Computed values

- Be2Zn2Se3S [Cm]: r2SCAN meta-GGA lowest q = 0 optical phonon frequency ν_opt (minus sign if imaginary) 66.51 cm-1, ⟨ε∞⟩ 5.798, directionally averaged long-wavelength refractive index 2.408
- YAgCuSi2 [I-4m2]: DFT (PBEsol) volume per atom 16.6 Å3/atom
- Y2Zn2Al4SiGe [Amm2]: HSE06 hybrid DFT calculated bandgap 0.00 eV
- Nb2V3Ni [R-3m]: HSE06 hybrid DFT (remark: without LO-TO splitting) top zone-centre optical mode 348 cm-1
- InBiO4 [P2/c], -1.5% isotropic strain within the (001) plane: r2SCAN meta-GGA cell length a 4.873 Å, b-axis lattice constant 5.788 Å, c lattice constant 5.467 Å, ρ_calc 8.357 g cm⁻³, nearest-neighbor distance averaged over all atoms 2.086 Å, smallest first-neighbour distance of bismuth 2.036 Å
- Sr2BiSbO6 [R-3]: DFT (PBEsol) ⟨ε∞⟩ 5.133, directionally averaged long-wavelength refractive index 2.266, double refraction (ne − no) -0.101
- gallium oxide [P6_3/mmc]: DFT (PBEsol) (remark: without LO-TO splitting) top zone-centre optical mode 689 cm-1; vs measured: Ga2O3 (monoclinic beta, C2/m): highest zone-centre phonon = 766.9 cm⁻¹ (single crystal, 293 K, polarized micro-Raman)
- ZnNi2In [P4/mmm]: HSEsol DOS near EF (about ±0.2 eV) 0.438 states/eV per atom, average Fermi velocity 6.120 10⁵ m/s, VRH shear modulus G 40.62 GPa, isotropic Young's modulus in the Voigt–Reuss–Hill (VRH) scheme 112.1 GPa, Voigt-Reuss-Hill Poisson ratio ν_VRH 0.380, longitudinal sound speed in the polycrystalline material 4.708 km/s
- InAlP2 [P3m1], -2.25% axial strain in the [0001] direction: PBEsol on HSE06 bands + spin-orbit coupling direction-averaged μe at room temperature 105.8 cm² V⁻¹ s⁻¹, electron mobility parallel to the applied stress at room temperature 36.60 cm² V⁻¹ s⁻¹, electron mobility μe at room temperature averaged over directions normal to the stress axis 140.4 cm² V⁻¹ s⁻¹, isotropically averaged hole mobility (T = 300 K) 139.6 cm² V⁻¹ s⁻¹, hole mobility parallel to the applied stress at room temperature 84.25 cm² V⁻¹ s⁻¹, mean transverse hole mobility μh (⊥ loading axis, T = 300 K) 167.2 cm² V⁻¹ s⁻¹; vs measured: Al0.5In0.5P (alloy, F-43m): electron mobility = 400 cm²/(V s) (1e+17 carriers per cm³, 300 K, n-type, Se-doped)
- SnGe5N8 [F-43m]: PET-MAD-S 1.6 (machine-learned potential) VRH shear modulus G 141.1 GPa, isotropic Young's modulus in the Voigt–Reuss–Hill (VRH) scheme 349.3 GPa, elastic constant C11 332.9 GPa, elastic constant C12 166.1 GPa, elastic constant C44 200.8 GPa, Voigt-Reuss-Hill Poisson ratio ν_VRH 0.237
- Lu4N2TeSSe [Cm]: DFT (PBEsol) bulk elastic modulus 74 GPa
- Sn5PbSiO8 [Imm2]: DFT (PBEsol) ΔEf -1.60 eV atom⁻¹
- NaLiCdSnS3Se [P1]: rSCAN (remark: doubtful: it includes the strain energy of another functional's geometry) ΔEf -0.95 eV atom⁻¹
- CaAgZnSi2 [I-4m2]: r2SCAN meta-GGA (remark: without LO-TO splitting) top zone-centre optical mode 457 cm-1
- ZrCoNiSi2 [I-4m2], +1% uniaxial strain along [001]: LAK calculated bandgap 0.00 eV
- TiVWN3 [P-6]: HSE06 hybrid DFT (remark: doubtful: it includes the strain energy of another functional's geometry) ΔEf -1.17 eV atom⁻¹
- CaCdAl8O14 [C2], -0.75% axial strain in the [010] direction: DFT (PBEsol) ε(0) 15.9
- NbMoPt6 [P-6m2]: DFT (PBEsol) DOS near EF (about ±0.4 eV) 0.678 states/eV per atom, VRH shear modulus G 111.8 GPa, isotropic Young's modulus in the Voigt–Reuss–Hill (VRH) scheme 297.1 GPa, Γ-point frequency of the computational cell's topmost phonon branch 201.3 cm-1, excess enthalpy over a mechanical mixture of P63/mmc MoPt3 and P63/mmc NbPt3 -2.424 meV atom⁻¹, Voigt-Reuss-Hill Poisson ratio ν_VRH 0.329
- MoAlB4 [P6/mmm], -2.4% axial strain in the [1-100] direction: PET-OMat-S (machine-learned potential) lowest q = 0 optical phonon frequency ν_opt (minus sign if imaginary) 142.6 cm-1
- ZrTiCl4F2 [I4/mmm]: r2SCAN meta-GGA DOS near EF (about ±0.4 eV) 0.376 states/eV per atom, spin polarisation near the Fermi level 77.00 %, Γ-point frequency of the computational cell's topmost phonon branch 494.5 cm-1, largest atomic spin magnetic moment 1.215 μB
- Si3Ge3N8 [Cc]: PET-OMAD-S (machine-learned potential) bulk elastic modulus 194 GPa
- Pt2AuZn3 [P4/mmm]: OFR2 ΔEf -0.44 eV atom⁻¹
- AgAuSn8 [C222], -1% isotropic strain within the (100) plane: HSE06 hybrid DFT (remark: doubtful) strain-induced change in total energy 1.334 meV atom⁻¹
- Ba2AuSb [Fm-3m]: r2SCAN meta-GGA lowest q = 0 optical phonon frequency ν_opt (minus sign if imaginary) 40.16 cm-1
- Ag2WSe4 [I-42m]: BEEF-vdW (remark: doubtful: it relaxed to a cell whose proportions differ from the given one's by over 8%) electron effective mass m* 1.87 m_0
- TiRhPtAl [I-4m2]: HSE06 hybrid DFT DOS near EF (about ±0.2 eV) 0.125 states/eV per atom, VRH shear modulus G 98.58 GPa, isotropic Young's modulus in the Voigt–Reuss–Hill (VRH) scheme 257.4 GPa, elastic constant C11 299.4 GPa, elastic constant C12 188.4 GPa, elastic constant C13 163.2 GPa
- La5YIn2N2 [I4/mmm]: HSE06 hybrid DFT volume per atom 26.3 Å3/atom
- Y2AuIn [P4/mmm]: DFT (PBEsol) lowest q = 0 optical phonon frequency ν_opt (minus sign if imaginary) 69.25 cm-1
- Y3PTe2 [P-3m1]: r2SCAN meta-GGA volume per atom 27.1 Å3/atom
- LaAuAgGe2 [I-4m2]: r2SCAN-L (remark: doubtful: it includes the strain energy of another functional's geometry) ΔEf -0.53 eV atom⁻¹
- MgZn2Ga2O6 [R3m]: r2SCAN meta-GGA electron effective mass m* 0.26 m_0
- In2Ga2N3As [Pmm2]: r2SCAN meta-GGA lowest q = 0 optical phonon frequency ν_opt (minus sign if imaginary) 63.34 cm-1